Computed values

Within DFT-HSE06, AlB2N2Sb in Imm2 (remark: doubtful: it relaxed to a cell whose proportions differ from the given one's by over 8%) is found to have an E_f of -0.36 eV per atom.

Within HISS, ErZrCo2 in Fm-3m (-3% biaxial strain in the (110) plane) is found to have a magnetization M of 1.08 μB per atom.

Within GW (G0W0@r2SCAN), Y3TaO7 in Cmcm (+6.75% shear strain between [001] and [100]) is found to have a calculated minimum vertical band gap of 5.402 eV.

Within DFT-PBEsol, Mn3Pd7 in C2/m (spins alternating (010) planes) is found to have a theoretical density of 10.57 g/cc and an average nearest-neighbor distance ⟨dNN⟩ of 2.678 Å.

Within optB88-vdW, InPS in C2/m is found to have a calculated minimum vertical band gap of 1.105 eV.

Within DD-r2SCANH, In2PbCl2Br2 in C2/m (+2.4% biaxial strain in the (001) plane, other dimensions held) is found to have a calculated bandgap energy of 3.13 eV.

Within DFT-HSE06, BaZnPbGa2 in Imm2 is found to have a bulk elastic modulus of 44 GPa.

Within DFT-r2SCAN, SnCd6S3Se4 in R3m is found to have a calculated bandgap energy of 0.00 eV.

SrAg4Ge3 in P4/mmm was studied in LDA (VWN), where its DOS within ~0.2 eV of EF equals 0.375 states/eV per atom.

NbWPtCu in Pmm2 was studied in MS-B86bl, where its DOS within ~0.2 eV of EF equals 0.688 states/eV per atom and its average band velocity magnitude at EF equals 3.883 10⁵ m/s.

CH3N3O2S in P-1 was studied in r2SCAN+D3(BJ)-ATM, where its E_f equals -0.22 eV per atom.

stannite Cu2HgSnSe4 in I-42m (+2.4% biaxial strain in the (001) plane, other dimensions held) was studied in r2SCAN+D3(BJ), where its calculated bandgap energy equals 0.00 eV. In experiments on unstrained Cu2HgSnSe4 (tetragonal, I-42m), the band gap is 0.17 eV.

Within DFT-PBEsol, Li2AgIn in F-43m is found to have a DOS within ~0.2 eV of EF of 0.319 states/eV per atom and an average band velocity magnitude at EF of 10.44 10⁵ m/s.

MnSn in C2/m was studied in DFT-PBEsol, where its DOS within ~0.2 eV of EF equals 0.648 states/eV per atom, its electron spin polarization in an energy window around EF equals -37.12 %, its arithmetic mean of the Voigt and Reuss shear moduli equals 65.70 GPa, its E_Hill equals 163.4 GPa, its largest local magnetic moment (spin contribution) equals 2.572 Bohr magnetons and its Voigt-Reuss-Hill Poisson ratio ν_VRH equals 0.244.

CsPo in Pbam (+2% biaxial strain in the (001) plane) was studied in DFT-PBEsol, where its reciprocal of the direction-averaged inverse hole effective mass equals 0.466 m_e, its E(ε) − E(0) equals 1.754 meV atom⁻¹ and its mean in-plane normal stress in the tension-positive convention equals 0.339 GPa.

CaCrNiAs2 in I-4m2 (spins 120° spiral) was studied in DFT (LDA), where its magnetization M equals 0.00 μB per atom.

Within EAM (force field), ZrCu8 in I4/mmm is found to have a bulk elastic modulus of 107 GPa.

Within rVV10, VZr3S7Se in P3m1 is found to have a theoretical density of 3.917 g/cc, an average nearest-neighbor distance ⟨dNN⟩ of 2.556 Å, a lattice parameter a of 3.640 Å, a cell length c of 23.20 Å and a mean distance between the zirconium site and the 6 closest atoms of 2.595 Å.

RuAlO3 in R-3 was studied in v2-sregTM, where its calculated bandgap energy equals 0.00 eV.

HP-clinoenstatite magnesium metasilicate was studied in rigid-ion Morse (force field), where its volume equals 11.0 Å³/atom. Measurements on MgSiO3 (Pbca) find a volume of 10.41 Å³/atom (diffraction).

Ir6LiAl5 in Cmmm (+1.5% uniaxial strain along [001]) was studied in DFT-PBEsol (remark: doubtful), where its E(ε) − E(0) equals 2.858 meV atom⁻¹.

Within DFT-r2SCAN, In4GaAlN6 in P3 (+3% shear strain between [11-20] and [1-100]) is found to have an average nearest-neighbor distance ⟨dNN⟩ of 2.006 Å, a shortest Al–neighbor distance in the first coordination shell of 1.873 Å and a longest Al–neighbour distance in the first coordination sphere of 1.946 Å.

MgYAg2 in P63/mmc (on the lattice of MgYCu2) was studied in DFT-r2SCAN, where its DOS within ~0.2 eV of EF equals 0.631 states/eV per atom.

SiS2 (silicon(IV) sulfide) in I-42d (at 6 GPa) was studied in DFT-HSE06, where its calculated bandgap energy equals 3.36 eV.

Within DFT-r2SCAN, PbTi2SnO6 in Fm-3m (at 4 GPa) is found to have a calculated minimum vertical band gap of 1.531 eV.

In3S4 in C2/m (on the lattice of Bi3S4) was studied in r2SCAN+rVV10, where its average nearest-neighbor distance ⟨dNN⟩ equals 2.674 Å and its mean distance between the indium site and the 6 closest atoms equals 2.819 Å.

Within PET-OMat-S (machine-learned potential), MnCoGe in P-62m is found to have a bulk elastic modulus of 144 GPa.

HfZr2PtSe8 in C2/m was studied in HSE06+D3(BJ), where its calculated bandgap energy equals 0.92 eV.

FePbSi in Ima2 was studied in DFT-PBEsol (remark: not the ground state), where its E_f equals 0.23 eV per atom.

CuGaSi2O6 in R3 (-1% biaxial strain in the (0001) plane) was studied in DFT-PBEsol, where its electron effective mass m* equals 0.36 m_e.

Within LAK, tetragonal dimolybdenum boride in I4/mcm is found to have a DOS within ~0.2 eV of EF of 0.600 states/eV per atom.

Within DFT (LDA), PbZn5Se6 in P3m1 (remark: doubtful: it includes the strain energy of another functional's geometry) is found to have an E_f of -0.49 eV per atom.